Computed values

Crystal & Space group & experiment & Method & Remark & Result \\
\hline
SiTi & P4/mmm & - & r2SCAN meta-GGA & - & density of states within about 0.2 eV of the Fermi level 0.481 states/eV per atom; mean Fermi velocity 5.138 10⁵ m/s \\
HfNi2Si2 & I4/mmm & - & DFT (PBEsol) & - & volume 13.2 Å³/atom \\
CsGaTe2 & P-1 & CsGaTe2 (C2/c): volume 38.40 Å³/atom (diffraction) & DFT (PBEsol) & - & volume 39.7 Å³/atom \\
Li2HgGeS2Te2 & Fmm2 & - & r2SCAN meta-GGA & - & density 4.828 g/cm³; mean distance to the nearest neighbour 2.434 Å; lattice constant a 8.264 Å; lattice constant b 8.676 Å; mean distance from the Li site to its 4 nearest neighbours 2.586 Å \\
Cr5Pt & Cmmm & - & DFT (PBEsol) & doubtful & lowest optical phonon at the zone centre (negative if imaginary) 73.97 cm⁻¹ \\
Ga2Ni2Si & P-3m1 & - & r2SCAN meta-GGA & - & density of states within about 0.2 eV of the Fermi level 0.234 states/eV per atom \\
Al4PN3 & P-43m & - & LAK & - & volume 12.7 Å³/atom \\
Li9NTe3 & Pm-3m & - & TASK & - & mean electron mass 0.32 m_e \\